C4H6N2S3 (P21/c): theory against experiment

### Volume
| source | value | notes |
|---|---|---|
| HSE06+D3 | 12.66 Å³/atom | calculated |
| rVV10 | 12.09 Å³/atom | calculated |
| PET-MAD-S 1.6+D3(BJ) (machine-learned potential) | 12.32 Å³/atom | calculated |
| experiment | 12.83 Å³/atom | 295 K, diffraction |